{"compound": "τ-Ti₂Co₂₁B₆ (111) surface", "method": "RPBE", "remark": "on the Co side of (111), next to Co", "energy of H2's fragments side by side in RPBE [eV]": -0.75}
{"compound": "orthorhombic Y₆RhAg₅ (132) surface", "space_group": "Cmmm, No. 65", "method": "r²SCAN", "surface energy [J/m²]": 1.1}
{"compound": "rhombohedral Ca₃YNi₈", "space_group": "R3m, No. 160", "method": "r²SCAN", "remark": "the magnetic order is undecided", "largest atomic moment [μB]": 0.22, "magnetisation [T]": 0.09, "size of the spin polarisation at Fermi level [%]": 33, "lead of parallel spins over the best other order [meV per magnetic atom]": 3}
{"compound": "monoclinic Tb₂MgIr₂ (101) surface", "space_group": "C2/c, No. 15", "method": "r²SCAN", "surface energy [J/m²]": 1.3}
{"compound": "rhombohedral MgHf₃N₄ (011̄8) surface", "space_group": "R3̄m, No. 166", "method": "RPBE", "adsorption energy of N by RPBE [eV]": 0.74}
{"compound": "La2MgVO6", "space_group": "R-3", "method": "r²SCAN", "volume [Å³ per atom]": 12}
{"compound": "Na2HgSiTe4", "space_group": "I-4", "system": "(100) surface", "method": "r²SCAN+rVV10", "ionization potential [eV]": 5.4}
{"compound": "triclinic Bi₁₇In₆GaO₃₆ (011̄) surface", "space_group": "P1, No. 1", "method": "r²SCAN", "remark": "perhaps lowered by a distortion", "surface energy [J/m²]": 0.5}
{"compound": "triclinic Hf₃SnO₈", "space_group": "P1, No. 1", "system": "point defect V_O×", "method": "r²SCAN", "change of the net moment by a vacancy [μB]": 0.00}
{"compound": "CuPt-ordered InGaP₂", "space_group": "R3m, No. 160", "method": "r²SCAN", "binding energy of a hydrogen-like donor [meV]": 10.3, "orbital radius of a hydrogen-like donor [Å]": 56.4, "static permittivity that screens a point charge": 12.3}
{"compound": "orthorhombic NaAs", "space_group": "P2₁2₁2₁, No. 19", "method": "HSE", "theoretical band gap [eV]": 1.1}
{"compound": "rhombohedral TiNb₂C₂ (011̄5) surface", "space_group": "R3̄m, No. 166", "method": "r²SCAN", "surface energy [J/m²]": 2.2}
{"compound": "orthorhombic MgNiSiO₄", "space_group": "Imma, No. 74", "system": "point defect V_Ni×, Ni-rich", "method": "r²SCAN+U", "defect formation energy [eV]": 4.8}
{"compound": "monoclinic CdAlSbS", "space_group": "Cc, No. 9", "method": "G0W0 from r²SCAN (with r²SCAN's spin-orbit coupling added)", "theoretical least direct gap by G0W0 with spin-orbit coupling [eV]": 1.88, "theoretical excess of the least direct gap over the band gap by G0W0 with spin-orbit coupling [eV]": 0.09}
{"compound": "monoclinic La₂MgIrO₆", "space_group": "P2₁/c, No. 14", "method": "GGA-PBEsol", "largest atomic moment [μB]": 0.41, "magnetisation [T]": 0.09, "size of the spin polarisation at Fermi level [%]": 86, "lead of parallel spins over the best other order [meV per magnetic atom]": 6, "lab value": "ordered moment = 0.6 μB (for Ir, new refinement of earlier neutron powder data)"}
{"compound": "Sr23Hf4RuO32", "space_group": "Cmmm", "method": "r²SCAN0", "density [g/cm³]": 5.50, "energy above competing phases [meV/atom]": 66}
{"compound": "orthorhombic La₂Pt₃GaSi₄ (021) surface", "space_group": "Ibam, No. 72", "method": "r²SCAN", "surface energy [J/m²]": 1.3}
{"compound": "orthorhombic AgIn₅S₈", "space_group": "Pmma, No. 51", "method": "r²SCAN", "volume [Å³ per atom]": 23}
{"compound": "triclinic Y₂Ge₂O₇ (001) surface", "space_group": "P1̄, No. 2", "method": "r²SCAN", "adsorption energy of H2O on a metal or metalloid ion [eV]": -1.14, "adsorption energy of NH3 on a metal or metalloid ion [eV]": -1.15, "adsorption energy of H2O on a metal or metalloid ion less that of NH3 [eV]": 0.01}
{"compound": "tetragonal YMn₂Si₂ (116) surface", "space_group": "I4/mmm, No. 139", "method": "r²SCAN", "work function [eV]": 3.7}
{"compound": "Re2FeSi", "space_group": "Imm2", "method": "r²SCAN", "shear modulus [GPa]": 139, "Young's modulus [GPa]": 360}
{"compound": "tetragonal Hg₃BeTe₄", "space_group": "I4̄2m, No. 121", "method": "r²SCAN+rVV10", "bulk modulus [GPa]": 47}
{"compound": "tetragonal SrWO₄", "system": "ion: Cu, by: interstitial, directions: 1", "method": "a learned potential (on structures that it relaxed and DFT didn't)", "migration barrier for interstitial Cu along the easiest path, by a learned potential [eV]": 0.936}
{"compound": "tetragonal SrInAlSe₄", "space_group": "P4/nbm, No. 125", "method": "r²SCAN+rVV10", "shear modulus [GPa]": 19, "Young's modulus [GPa]": 48}
{"compound": "tetragonal Nb₄Ni₅Sn₅ (101) surface", "space_group": "I4̄, No. 82", "system": "spin-restricted", "method": "r²SCAN", "remark": "may be polar", "surface energy [J/m²]": 1.9}
{"compound": "Zr3Ge2", "space_group": "P4/mbm", "system": "(221) surface", "method": "r²SCAN+rVV10", "work function [eV]": 4.0}
{"compound": "Sr4Bi6O19", "space_group": "I23", "system": "interstitial Ni", "method": "r²SCAN", "remark": "with one Bi atom pushed out of its site, with the framework broken", "binding energy of one added Ni atom [eV]": 1.49}
{"compound": "cubic GaP", "method": "r²SCAN+rVV10", "remark": "no self-trapped carrier was found", "electron self-trapping energy [eV]": 0.00, "self-trapping energy of an electron on a metal or metalloid [eV]": 0.00}
{"compound": "FeIn7V8O28", "space_group": "C2", "method": "r²SCAN+U", "largest atomic moment [μB]": 3.99, "magnetisation [T]": 0.26}
{"compound": "monoclinic GdRuO₄", "space_group": "C2/c, No. 15", "method": "r²SCAN+rVV10", "volume [Å³ per atom]": 12}
{"compound": "Li3PaS4", "space_group": "P2/c", "method": "HSE", "theoretical least direct gap [eV]": 2.80, "theoretical band gap with spin-orbit coupling [eV]": 2.66}
{"compound": "hexagonal Sc₄TaN₅", "space_group": "P6₃/mmc, No. 194", "method": "r²SCAN+rVV10", "bulk modulus [GPa]": 248}